Simulation summary

* ZrSe2 in R3m, on the lattice of MoSe2: HSE06+D3(BJ) theoretical band gap 0.00 eV [observed: unstrained ZrSe2 (P-3m1): band gap 1.12 eV (single crystal, optical absorption)]
* AgFeP in No. 129, at 1.5 GPa: DFT-HSE06 theoretical band gap 0.00 eV
* Au$_5$AgSb in No. 123, -4.5% biaxial strain in the (100) plane, other dimensions held: DFT-r2SCAN theoretical band gap 0.00 eV
* SrSiOSe2 in P212121: MACE-MPA-0 (machine-learned potential) volume 24.0 Å³ per atom
* La2YScO6 in P21/c: DFT-HSE06 theoretical band gap 6.14 eV
* C$_{12}$H$_{16}$Cl$_4$N$_2$O$_6$Pt in No. 2: r2SCAN+D3(BJ) (remark: without LO-TO splitting) top optical phonon 3662 cm⁻¹
* Hf$_2$SnGeO$_8$ in No. 119, +1.5% shear strain between [110] and [001]: DFT-r2SCAN mean electron mass 0.45 electron masses
* Sr$_2$UMnO$_6$ in No. 225: DFT-HSE06 largest spin moment on one atom 1.953 μB
* Sb$_4$S$_3$Se$_3$, nanosheet, +2% biaxial strain in its plane: HSE06@PBE (remark: doubtful) electron affinity 4.45 eV
* InBr$_3$, nanosheet: DFT (LDA) electron affinity 4.44 eV
* Al₅GaInAs₇ in R3m, on the lattice of InGaAl5P7: PET-OMAD-S (machine-learned potential) shear modulus (Hill average) 31.43 GPa, Young's modulus (Hill average) 85.80 GPa, elastic constant C11 155.6 GPa, elastic constant C12 85.15 GPa, elastic constant C13 75.35 GPa, elastic constant C33 170.2 GPa
* BaSrRhH$_5$ in No. 44, +2.4% uniaxial strain along [100]: EV93 mean electron mass 0.80 electron masses
* MgHg$_2$S$_3$ in No. 8, Cm order: SevenNet-l3i5 (machine-learned potential) bulk modulus 47 GPa
* BaSrO$_4$ in No. 12, at 8 GPa: GW (G₀W₀@HSE06) theoretical smallest direct gap 5.098 eV, median energy of the optical transitions 13.02 eV
* ZrTi$_3$Pt$_4$In$_2$Sb$_2$ in No. 5: DFT-HSE06 energy of formation -0.99 eV per atom
* C$_8$H$_2$Cl$_4$O$_4$ in No. 12, at 4.5 GPa: r2SCAN+D3(BJ) (remark: doubtful) mean electron mass 2.04 electron masses
* AgCu3Al3 in I4mm: MACE-MPA-0 (machine-learned potential) energy of formation -0.10 eV per atom
* CoNiP in P4/nmm, -3% biaxial strain in the (100) plane: WC (remark: doubtful: the average over energy may be far from the value at the Fermi level itself, and can even change the other way) density of states within about 0.2 eV of the Fermi level 0.216 states/eV per atom
* ZnCl$_2$, nanosheet, -0.75% biaxial strain in its plane: HSEsol theoretical band gap 6.23 eV
* Ge3Nb3N4O6 in Amm2: DFT-PBEsol energy of formation -1.38 eV per atom
* Zn2SeO in P-4m2: DFT-HSE06 mean electron mass 0.15 electron masses
* NbFe$_4$Co in No. 216: PBEsol+DMFT largest lasting moment of a d shell in the paramagnet 0.985 μB, largest instantaneous moment of a d shell 1.990 μB, mass enhancement of the quasiparticles 2.479
* Zn$_2$TaN$_3$ in No. 12: DFT-PBEsol mean electron mass 0.66 electron masses
* MnNi$_2$Ga in No. 123: DFT (LDA) density of states within about 0.2 eV of the Fermi level 0.610 states/eV per atom, mean Fermi velocity 2.830 10⁵ m/s, spin polarisation near the Fermi level -41.74 %, largest spin moment on one atom 3.147 μB, magnetocrystalline anisotropy (positive for an easy axis) -0.028 meV/atom, magnetocrystalline anisotropy per volume (positive for an easy axis) -0.404 MJ/m³ [observed: MnNi2Ga (Fm-3m): ordered moment 3.05 μB (for Mn, 220 K, powder neutron diffraction); MnNi2Ga (martensite): magnetic anisotropy constant 0.117 MJ/m³]